DFT (r2SCAN) run on Mg₄PdRh [Cmmm, #65] finished: cell volume per atom = 17 A^3/atom
DFT-PBEsol run on Ga₃B₂Sb₅ [I4̄m2, #119] finished: cell volume per atom = 24 A^3/atom
SOGGA11 run on BaSn₂ [P6/mmm, #191] finished: cell volume per atom = 39 A^3/atom [measured: BaSn2 (P-3m1): volume 34.65 Å³/atom (293 K, diffraction)]
hybrid DFT (HSE06) run on CoNi₃Al₄ [P4/mmm, #123] finished: cell volume per atom = 12 A^3/atom
BEEF-vdW run on ReMn2Ga [Fm-3m] finished: cell volume per atom = 13 A^3/atom
rigid-ion Morse (force field) run on ilmenite-type ZnSiO₃ [R3̄, #148], (101̄0) plane strained biaxially by -1% finished: cell volume per atom = 9 A^3/atom [measured: unstrained ZnSiO3 (C2/c): volume 11.05 Å³/atom (diffraction)]
DFT (r2SCAN) run on ScPdGa [P6̄2m, #189] finished: cell volume per atom = 17 A^3/atom
hybrid DFT (HSE06) run on IrCoRhAl₄ [Amm2, #38] finished: cell volume per atom = 14 A^3/atom
hybrid DFT (HSE06) run on CoRhAl [P3m1, #156] (remark: doubtful) finished: cell volume per atom = 14 A^3/atom
r²SCAN+D3(BJ) run on Sb₈Se₉ [R3̄m, #166], (0001) plane strained biaxially by +1% finished: cell volume per atom = 28 A^3/atom
r²SCAN+SOC run on Ag₈Sn [I4/mmm, #139] finished: cell volume per atom = 18 A^3/atom
hybrid DFT (HSE06) run on IrN2 [P21/c], -2.25% biaxial strain in the (100) plane finished: cell volume per atom = 9 A^3/atom
MACE-MPA-0 (machine-learned potential) run on RbCdSbCl6 [P312], +2.4% biaxial strain in the (0001) plane finished: cell volume per atom = 35 A^3/atom
rVV10 run on InGaSSe [R3m, #160], (0001) plane strained biaxially by -0.8% finished: cell volume per atom = 26 A^3/atom
rVV10 run on Ti₂Fe₂RhPdAl₂ [P4̄m2, #115] finished: cell volume per atom = 14 A^3/atom
EAM (force field) run on Ni₃CuAl₃ [R3m, #160] (remark: doubtful: it relaxed to a cell whose proportions differ from the given one's by over 8%) finished: cell volume per atom = 13 A^3/atom
DFT (r2SCAN) run on Hf₆PtAl₂ [P6̄2m, #189], -0.8% [11̄00] uniaxial strain finished: cell volume per atom = 20 A^3/atom
DFT-PBEsol run on Ca3MgC4N8 [R-3m] finished: cell volume per atom = 13 A^3/atom
DFT-PBEsol run on La₂TbAg [I4/mmm, #139] finished: cell volume per atom = 29 A^3/atom
r²SCAN+rVV10 run on C₄Cl₃CoO₄Ge [R3, #146], pressurized to 1.5 GPa finished: cell volume per atom = 17 A^3/atom
PET-OMat-S (machine-learned potential) run on Co₂AuSn [P4/mmm, #123], (100) plane strained biaxially by -2% finished: cell volume per atom = 14 A^3/atom
vdW-DF3-opt2 run on Ni₂CuIn₄ [R3̄m, #166] finished: cell volume per atom = 19 A^3/atom
BLYP+D3 run on In₃AlAs₄ [Cm, #8] finished: cell volume per atom = 28 A^3/atom
DFT (LDA) run on Co₂WGe₂ [I4/mmm, #139] finished: cell volume per atom = 13 A^3/atom